First-principles data

| compound | space group | system | theory | remark | result | observed |
|---|---|---|---|---|---|---|
| hexagonal NdZnGe | P63/mmc | - | r²SCAN | - | ΔH_f -0.80 eV/atom | - |
| monoclinic Li3CuFe2O6 | C2/m | - | r²SCAN | - | maximum local moment m_max 3.88 Bohr magnetons; saturation magnetic polarisation J_s 0.00 T; energy by which FM order is favored over the best competing order -23 meV per magnetic atom | - |
| cubic LaGdAl4 (311) | F-43m | - | r²SCAN | - | E_surf 1.22 J m-2 | - |
| tetragonal HoRh2Ge2 (001) | I4/mmm | - | r²SCAN | - | E_surf 1.27 J m-2 | - |
| Ba4P2O | Cmce | - | G0W0 with spin-orbit coupling | - | calculated electronic band gap 1.85 eV | - |
| MnIn17Mo3O36 | P1 | - | r²SCAN | - | shear modulus 65 GPa; modulus of elasticity 172 GPa | - |
| orthorhombic Sr3Pd2Ga9 (011) | Immm | - | r2SCAN+rVV10 | perhaps lowered by a distortion | E_surf 0.96 J m-2 | - |
| Cr3B4 | Immm | - | r²SCAN | - | maximum local moment m_max 1.48 Bohr magnetons; saturation magnetic polarisation J_s 0.00 T; absolute spin polarisation at the Fermi level 0.00 %; energy by which FM order is favored over the best competing order -28 meV per magnetic atom | - |
| orthorhombic CaTiO3 | Pnma | - | r2SCAN+rVV10, averaged at 300 K | - | average hole effective mass 3.00 mₑ | - |
| cubic Mg3HgSe4 (100) | P-43m | - | r2SCAN+rVV10 | - | E_surf 0.62 J m-2 | - |
| tetragonal Y6Al3O2 | I4/mmm | - | r2SCAN+rVV10 | - | net magnetization 0.00 Bohr magnetons per atom | - |
| B1 CrC | - | non-spin-polarized | r²SCAN | - | volume 8.3 Å3/atom | - |
| trigonal TiIr3Al2 (10-13) | P-3m1 | - | r²SCAN | - | E_surf 1.75 J m-2 | - |
| CsCl-type YTl | Pm-3m | no spin | r²SCAN | - | ΔH_f -0.46 eV/atom | - |
| hexagonal Fe3InGe2 (0001) | P6/mmm | - | r²SCAN | on the Fe3In side of (0001), O next to Fe and In, H to Fe | ΔE‡_diss(H2O*, r²SCAN) 0.69 eV; activation barrier E_a for dissociative adsorption of H2O(g) calculated with the r2SCAN functional 0.38 eV; r2SCAN TS energy for H2O dissociation relative to the gas-phase molecule and clean surface 0.384 eV | - |
| triclinic SrZnFe(PO4)2 (010) | P-1 | - | r²SCAN | - | E_surf 0.47 J m-2 | - |
| W7Mo24Ge | Fm-3m | (211) surface | r²SCAN | - | E_surf 3.21 J m-2 | - |
| cubic HfTaC | F-43m | - | r²SCAN | - | density ρ 13.75 g/cm3; formation energy ΔE_cp relative to the most competing phases 142 meV atom⁻¹; E_coh per atom 7.92 eV/atom; total DOS at the Fermi energy 0.55 per eV per atom | - |
| orthorhombic Sr2Rh3Ge5 | Ibam | - | r²SCAN | - | ΔH_f -0.68 eV/atom | - |
| triclinic Ir7VN16 | P1 | - | r2SCANh | the magnetic order is undecided | net magnetization 0.00 Bohr magnetons per atom | - |
| tetragonal TlInSe2 | I4/mcm | - | HSE06+D3 | - | volume 26.6 Å3/atom | volume = 27.77 Å³/atom (diffraction) |
| LaPt5Ge2 | Immm | (100) surface | r²SCAN | - | E_surf 1.19 J m-2 | - |
| rhombohedral Cu3RuO6 (11-20) | R-3 | - | r²SCAN | - | E_surf 0.85 J m-2 | - |
| monoclinic Sr2Ho3Te6 | C2/m | - | r²SCAN | - | shear modulus 24 GPa; modulus of elasticity 60 GPa | - |